Ga7PAs4Sb2 [Cm], neutral As-on-Ga antisite (site 5 of 7), 42-atom cell, from the pure elements / PBEsol / formation energy E_f 1.97 eV
TaAl3, (100) slab, ca. 8 Å thick / PBEsol+SOC / WF 4.43 eV
LaPd2As2 [Fmmm] / SevenNet-0 (machine-learned potential) / cell volume per atom 20.0 Å3/atom
Sn3PbSe4 [Pm-3m] / PBEsol (remark: doubtful) / isotropic shear modulus μ (Hill approximation) 30.45 GPa / Young's modulus E in the Hill approximation 77.57 GPa / Poisson's ratio (Voigt–Reuss–Hill average) 0.274 / longitudinal wave velocity of the polycrystalline aggregate 3.788 km/s / polycrystalline transverse sound velocity 2.115 km/s / ΘD (elastic) 234.2 K
Hf2Ni2Al [P4/mbm] / PET-OMat-S (machine-learned potential) / cell volume per atom 16.0 Å3/atom
TiSnSe4 [P2/m], As_{Se} (next to 1 Sn and 2 Ti), 1/16 substitution / r²SCAN+D3(BJ) / density of states within about 0.4 eV of the Fermi energy 0.224 states/eV per atom
MnFe2CoNi2 (0 0 1) [P2/m], 6.1 Å thick / LDA (VWN) / net magnetic moment μ 2.02 μB per atom
MgSnAs2 [R3m] / PBE / formation energy from the elements -0.26 eV/atom
Cs2ClI [R-3m], I_{Cl}^{0}, 28-atom supercell, referenced to the pure elements / MACE-MPA-0 (machine-learned potential) / formation energy E_f 0.81 eV
Fe [Fm-3m] / PBE (remark: doubtful) / density of states within about 0.2 eV of the Fermi energy 1.609 states/eV per atom / mean magnitude of the group velocity on the Fermi surface 3.763 10⁵ m/s
Rb2Hf2O5 [P4/mmm], V_{Rb}^{0} (8-fold site), simulation box of 36 atoms / PBE (remark: doubtful: the moment doesn't fit the electron count, so bands are partly filled on this k-mesh) / net spin magnetisation per cell 0.556 μ_B / largest atomic spin magnetic moment 0.036 μ_B
rock-salt BaTe [Fm-3m], (110) surface, 7.5 Å film / PBE / surface energy per unit area 0.54 J/m2
dhcp Co, Fe_{Co} (site 2 of 2), doped with 25% iron / WC / density of states within about 0.4 eV of the Fermi energy 1.115 states/eV per atom / spin polarization ratio near the Fermi energy -40.47 % / net spin magnetisation per cell 7.177 μ_B / largest atomic spin magnetic moment 2.385 μ_B
Hg3SeTe2 (11-20) [P3m1], 6.8 Å thick / PBEsol / electron affinity χ 4.30 eV
w-BN (10-10) [P63mc], 4.4 Å thick / LDA / IP 6.06 eV
YTaO4 [P21] / SevenNet-0 (machine-learned potential) (remark: without LO-TO splitting) / highest-frequency Γ mode without LO–TO splitting 764 1/cm; vs measured: YTaO4 (M fergusonite (monoclinic)): highest zone-centre phonon = 825 cm⁻¹ (Raman-active modes only, Raman spectroscopy)
In2AlPAs2 (0 1 0) [Imm2], 12.5 Å thick / PBEsol / IP 4.99 eV
TiSn2S2Se4 [P3m1] / PET-OMat-S+D3(BJ) (machine-learned potential) / formation energy from the elements -0.65 eV/atom
Al3PAs2 [Imm2], V_{Al}^{0} (next to 3 As and 1 P), simulation box of 54 atoms / LDA (remark: doubtful: the moment doesn't fit the electron count, so bands are partly filled on this k-mesh) / net spin magnetisation per cell 1.246 μ_B / largest atomic spin magnetic moment 0.292 μ_B
ZrTi2N3 (1 1 0) [I4/mmm], 6.6 Å thick / PBE / surface energy per unit area 1.19 J/m2
InAlSe2 [Cm] / PBE+D3(BJ) / highest zone-center phonon frequency of the computed cell 387.8 1/cm
Hf2InN3 [Immm] / PBE / density of states within about 0.4 eV of the Fermi energy 0.297 states/eV per atom
TaNbP2 [Pmm2] / optB86b-vdW (remark: doubtful: it includes the strain energy of another functional's geometry) / formation energy from the elements -0.99 eV/atom
NaCl-type LuSe / PBE / a 5.632 Å; vs measured: a = 5.576 Å (diffraction)